## B2 nickel monoaluminide (Pm-3m)
GGA-PBE results
elastic constant C44: 118.5 GPa
Poisson's ratio (Voigt–Reuss–Hill average): 0.300
polycrystalline longitudinal sound velocity: 6.550 km s⁻¹
transverse acoustic velocity vT in polycrystalline form: 3.499 km s⁻¹
Debye temperature (elastic): 506.6 K
experiment: C44 116 GPa, Poisson's ratio 0.307

## orthorhombic NbVN2 (Pmm2), +0.75% biaxial strain in the (001) plane
r²SCAN results
DOS near EF (about ±0.2 eV): 0.103 states/eV per atom
strain-induced change in total energy: 2.478 meV/atom
mean biaxial stress (tension positive): 5.463 GPa

## Rb3Au3Sb2 (R-3m), -1.5% uniaxial strain along [0001]
GGA-PBE results
hole effective mass (harmonic mean over directions): 0.461 m_0
strain-induced change in total energy: 0.709 meV/atom
longitudinal stress in uniaxial tension (+) or compression (−): -0.429 GPa

## Sn6Ge3Si (R3m), +1.6% biaxial strain in the (0001) plane
rSCAN results
DOS near EF (about ±0.2 eV): 0.116 states/eV per atom